Simulation summary

lithium silver chloride LiAgCl$_2$ (R$\bar{3}$m), -2% uniaxial deformation along [0001]
functional: DFT-PBE
V/N: 19.7 Å3/atom

Ti-Co-Ag-Al compound TiCoAgAl (P4mm), -2.4% (001) biaxial strain
functional: DFT-PBE
V/N: 14.4 Å3/atom

scandium titanium nitride ScTi$_3$N$_4$ (Pm$\bar{3}$m), -2% (001) biaxial strain
functional: DFT-PBE
V/N: 9.7 Å3/atom

EuPbSeTe (R3m), +0.75% (0001) biaxial strain
functional: DFT-PBEsol
V/N: 30.9 Å3/atom

Zn$_2$SiO$_4$ (zinc silicate) (I$\bar{4}$2d), -1% (001) biaxial strain
functional: rigid-ion Morse (force field)
V/N: 11.3 Å3/atom
measured: unstrained Zn2SiO4 (R-3): volume = 12.46 Å³/atom (diffraction)

MoZr2TiSi8 (Amm2)
functional: DFT-r2SCAN
V/N: 15.4 Å3/atom

Na$_3$As (sodium arsenide) (P6$_3$/mmc)
functional: SevenNet-l3i5 (machine-learned potential)
V/N: 25.4 Å3/atom
measured: volume = 25.17 Å³/atom (diffraction)

InGaTe2 (P-6m2)
functional: PBE+D3(BJ)
V/N: 32.3 Å3/atom